Calculated properties

HfZrCN (P4/mmm), (110) slab, 4.6 Å thin film
functional: PBE
E$_{vac}$ − E$_F$: 2.59 eV

CeB$_6$ (Pm$\bar{3}$m), (111) slab, 4.7 Å thin film
functional: PBEsol
E$_{vac}$ − E$_F$: 4.12 eV
lab value: work function 2.71 eV (single crystal, (111) face, thermionic emission)

C40 NbSi2 (P6222), (0001) surface, 10.9 Å film
functional: LDA
E$_{vac}$ − E$_F$: 4.31 eV
lab value: NbSi2 (P6222): work function 4.2 eV

In2Ga4SeS5, neutral Ga vacancy (site 3 of 4) in a sheet, 36-atom cell
functional: r²SCAN+D3(BJ)-ATM
E$_{vac}$ − E$_F$: 5.98 eV

ScGe (Cmcm), (010) slab, 10.0 Å thin film
functional: PBE
E$_{vac}$ − E$_F$: 2.78 eV

Y$_2$C, slab cut parallel to the (11$\bar{2}$0) plane, thickness ≈ 7 Å
functional: r2SCAN
E$_{vac}$ − E$_F$: 2.79 eV

HfS2, neutral Hf vacancy in a sheet, 36-atom cell
functional: PBEsol
E$_{vac}$ − E$_F$: 6.59 eV

beta-SbO$_2$, (110) slab, 10.1 Å thin film
functional: r2SCAN
E$_{vac}$ − E$_F$: 5.69 eV

Pt$_2$GeSi (Pmn2$_1$), (100) slab, 7.3 Å thin film
functional: PBE
E$_{vac}$ − E$_F$: 4.74 eV

Mg$_4$InSb (R$\bar{3}$m), (11$\bar{2}$0) slab, 7.1 Å thin film
functional: PBEsol
E$_{vac}$ − E$_F$: 3.88 eV

MgAg2La, (110) film, about 10 Å thick (on the ordered crystal's own axes)
functional: RPBE
E$_{vac}$ − E$_F$: 2.12 eV

WGe2 (I4/mmm), (110) surface, 7.0 Å film
functional: PBE
E$_{vac}$ − E$_F$: 4.36 eV